First-principles data

| Compound | Space group | System | measured | Method | Calculated energy gap [eV] |
|---|---|---|---|---|---|
| WTe2 | P-6m2 | free-standing 2D crystal, number of layers: 1 | WTe2 (Pmn21): band gap 0.07 eV (nanostructure, 1 layer, micro-focus laser ARPES at 30-40 K) | HSE06 | 1.46 |
| Ti6Pb2O(10-10) | P-3m1 | 20.6 Å thick film | - | vdW-DF2 | 0.00 |
| CaMgAu5 | I-4m2 | - | - | rVV10 | 0.00 |
| Co3GaAl2(110) | P4/mmm | 4.0 Å thick film | - | HSE06 | 0.00 |
| RuCo2PtAl4 | - | (11-20)-oriented slab, parent-cubic {110} orientation, thickness of about 8 Å, with replacement of the outermost aluminum by germanium | - | GAM | 0.00 |
| Ta3Nb3In2 | I4mm | - | - | optB88-vdW | 0.00 |
| RbK2SnSb3(010) | Cm | 10.8 Å thick film | - | LDA | 0.00 |
| Sc2Pd2Ag | P4/mbm | (100) surface, 14.7 Å film | - | HISS | 0.00 |